Calculated properties

| crystal | space group | case | expt. | method | remark | result |
|---|---|---|---|---|---|---|
| La2Y2O4TeSe | Amm2 | +2% biaxial strain parallel to (001), zero out-of-plane strain | - | LC-ωPBE | - | calculated direct gap E_g,dir 7.438 eV |
| ZnNi2In | P63/mmc | - | - | HSE | doubtful: it includes the strain energy of another functional's geometry | heat of formation -0.17 eV/atom |
| BeHg3S4 | I-42m | - | - | r2SCANh | - | calculated band gap E_g 1.37 eV |
| Ta3MoAu2 | Amm2 | - | - | GGA-PBEsol | - | heat of formation -0.08 eV/atom |
| NaZn2AlTe4 | I-42m | - | - | mBJ | - | electron band mass 0.21 m₀ |
| ordered NbS0.5Se1.5 | P3m1 | - | - | rVV10 | - | D(E) averaged from about 0.2 eV below to about 0.2 eV above E_F 0.987 states/eV per atom; G_VRH 27.03 GPa; Hill Young's modulus E_H 68.18 GPa; single-crystal elastic constant C11 143.3 GPa; single-crystal elastic constant C12 49.19 GPa; single-crystal elastic constant C13 14.86 GPa |
| Cs2NaAuO | P4/mmm | - | - | GGA-PBEsol | doubtful | harmonic mean of the directional hole effective masses 1.152 m₀ |
| Sc4Fe3Ru | Im-3m | - | - | MACE-MPA-0 (machine-learned potential) | - | B_0 119 GPa |
| La4Cu3Ge | Pmm2 | (001) plane strained biaxially by +0.8% | - | PET-MAD-S 1.6 (machine-learned potential) | without LO-TO splitting | top zone-centre optical mode 169 1/cm |
| Mg2KGaS4 | I-42m | in the Mg2AgGaS4 lattice | - | r²SCAN | - | frequency of the lowest Γ-point optical mode (negative values denote imaginary frequencies) 35.11 1/cm; direction-averaged optical dielectric constant 3.970; static refractive index n(0) averaged over directions 1.993; double refraction (n_e − n_o) 0.070 |
| B2PAs | P-4m2 | under 12 GPa pressure | - | r²SCAN | - | volume per atom 11.8 Å³/atom |
| Sr2NiCuSb2 | P-6m2 | +2.4% biaxial strain in the (0001) plane | - | GGA-PBEsol | - | D(E) averaged from about 0.2 eV below to about 0.2 eV above E_F 0.715 states/eV per atom; E(ε) − E(0) 13.49 meV per atom; mean biaxial stress (tension positive) 3.403 GPa |
| RhScBr6 | C2 | in the RhAlBr6 lattice | - | HSE06+D3 | - | frequency of the lowest Γ-point optical mode (negative values denote imaginary frequencies) 65.27 1/cm |
| TiP2O6F2 | P-3 | - | - | HSE06+D3 | without LO-TO splitting | top zone-centre optical mode 1170 1/cm |
| Mn2B2Si | Cmmm | -2.4% biaxial strain parallel to (001), zero out-of-plane strain | - | r²SCAN | - | average nearest-neighbor distance 1.942 Å; min. Si–1NN distance 2.131 Å; maximum first-shell Si–neighbour separation r_max 2.131 Å |
| W2MoAl | Ama2 | - | - | optPBE-vdW | - | volume per atom 15.6 Å³/atom |
| ZnCd2Se3 | P3m1 | uniaxial [0001] strain of -2% | - | GGA-PBEsol | - | frequency of the lowest Γ-point optical mode (negative values denote imaginary frequencies) 22.40 1/cm |
| wurtz-stannite MgCu2SiS4 | - | (010) plane strained biaxially by -2.4% | unstrained MgCu2SiS4 (Pmn21): volume = 18.83 Å³/atom (293 K, diffraction) | GGA-PBEsol | - | volume per atom 17.9 Å³/atom |
| ordered In0.5Ga0.5As0.75Sb0.25 | P3m1 | - | - | r²SCAN | - | cell parameter a 4.228 Å; cell parameter along the c axis 14.05 Å; volumetric mass density 5.463 g/cc; average nearest-neighbor distance 2.554 Å; min. As–1NN distance 2.471 Å; maximum first-shell As–neighbour separation r_max 2.631 Å |
| HfS2 | R-3m | +1% strain along the [0001] axis, no transverse cell relaxation | - | SevenNet-l3i5+D3(BJ) (machine-learned potential) | - | E(ε) − E(0) 0.345 meV per atom; uniaxial stress (tension positive) 0.490 GPa |
| rock-salt MgSe | Fm-3m | -3% uniaxial strain along [111] | unstrained MgSe (zincblende, F-43m): band gap = 4.0 eV | DFT-LDA | - | calculated direct gap E_g,dir 2.149 eV |
| half-Heusler MgPtSb | - | +1% biaxial strain parallel to (110), zero out-of-plane strain | - | LAK | - | calculated band gap E_g 0.00 eV |
| ordered Mg0.75Cd0.25S0.25Se0.25Te0.5 | Cm | under 1 GPa pressure | - | HSEsol | - | calculated band gap E_g 2.31 eV |
| FrCsPb2F6 | Fm-3m | (111) plane strained biaxially by -1.6% | - | PET-MAD-S 1.6 (machine-learned potential) | without LO-TO splitting | top zone-centre optical mode 461 1/cm |
| ordered In0.25Ga0.75Te0.75S0.25 | P3m1 | (0001) plane strained biaxially by -2% | - | HSE06+D3 | without LO-TO splitting | top zone-centre optical mode 297 1/cm |
| Zr4MgSiC2 | P-6m2 | - | - | GGA-PBEsol | - | D(E) averaged from about 0.2 eV below to about 0.2 eV above E_F 0.591 states/eV per atom |
| Zr2Pt2S2Te3Se3 | Cm | - | - | DFT-LDA | - | D(E) averaged from about 0.4 eV below to about 0.4 eV above E_F 0.251 states/eV per atom |
| Cu3AsSe4 | P-43m | under 0.5 GPa pressure | - | DFT-LDA | - | frequency of the lowest Γ-point optical mode (negative values denote imaginary frequencies) 52.29 1/cm |
| ordered Ga0.25Al0.75N | C2/m | (001) plane strained biaxially by -2% | Ga0.25Al0.75N (alloy, wurtzite, P63mc): band gap = 5.25 eV (film, 300 K, deep-UV photoluminescence) | r²SCAN | - | calculated band gap E_g 3.89 eV |
| PtIn2 | Fm-3m | (111) plane strained biaxially by +1.2% | - | BLYP | - | D(E) averaged from about 0.2 eV below to about 0.2 eV above E_F 0.487 states/eV per atom; mean Fermi velocity ⟨v_F⟩ 8.793 10⁵ m/s; E(ε) − E(0) 1.876 meV per atom; mean biaxial stress (tension positive) 0.994 GPa |
| SrBiBS4 | C2/m | (100) plane strained biaxially by -1.2% | - | r²SCAN | - | calculated band gap E_g 2.06 eV |
| PdCuBiO | P4/nmm | - | - | MACE-MPA-0 (machine-learned potential) | - | G_VRH 18.29 GPa; Hill Young's modulus E_H 49.70 GPa; single-crystal elastic constant C11 115.6 GPa; single-crystal elastic constant C12 66.96 GPa; single-crystal elastic constant C13 37.91 GPa; single-crystal elastic constant C33 59.75 GPa |